DFT results

Compound  Symmetry  Functional  Volume [Å³/atom]  observed
Al5NiPdSr  Imm2, orthorhombic  r2SCAN+rVV10  18.0  -
BiNi2SbAsP  P2_1, monoclinic  PET-OMat-S (machine-learned potential)  18.3  -
ordered Mg0.5Cd0.25Zn0.25Te  Cm, monoclinic  DFT-PBEsol  32.2  -
Pt3Ti3Sc2Y  Amm2, orthorhombic  rVV10+SOC  19.6  -
PdNi3Pt4Ge4  I-42m, tetragonal  DFT-PBEsol  13.9  -
ZrYGe  P4/nmm, tetragonal  PET-MAD-S 1.6 (machine-learned potential)  23.4  -
Mg2BaO3  Immm, orthorhombic  rigid-ion Morse (force field)  13.3  -
AlSc2P3  C222, orthorhombic  PET-OMAD-S (machine-learned potential)  23.7  -
PtRaBr2Cl4  C2, monoclinic  DFT-r2SCAN  28.8  -
Sn3ScMg2  Cmmm, orthorhombic  r2SCAN+D3(BJ)-ATM  22.6  -
Zr4VMo5Ir2  Amm2  DFT-r2SCAN  17.6  -
Ti2Zr3Mg  P4/mmm, tetragonal  SevenNet-l3i5 (machine-learned potential)  21.4  -
Co2RhNiAgAl5  Amm2  DFT-r2SCAN  12.7  -
ThCd2  P6/mmm  PET-OMat-S (machine-learned potential)  26.0  -
IrCaSr2  Pnma, orthorhombic  PET-OMat-S (machine-learned potential)  33.8  -
SrPbSn2O6  I-42m  optB88-vdW  14.1  -
ordered Rb0.5Na0.5HgBr3  R-3, rhombohedral  PET-OMat-S (machine-learned potential)  39.0  -
SrCeN2  R-3m  DFT-PBEsol  16.8  volume = 17.00 Å³/atom (diffraction)
ordered W0.5Mo0.5S1.5Se0.5  Pmn2_1, orthorhombic  rVV10  19.3  -
ordered PbS0.25Se0.75  C2/m, monoclinic  DFT-r2SCAN  28.7  -
MoPt  Pmma  DFT-PBEsol  14.9  -
LaMgNS  Pmc2_1, orthorhombic  DFT-PBEsol  19.3  -
Lu4C3  I-43d  DFT-r2SCAN  15.6  -
ordered Fe3Al0.5Ga0.5Si2  P6/mmm, hexagonal  DFT-PBEsol  13.0  -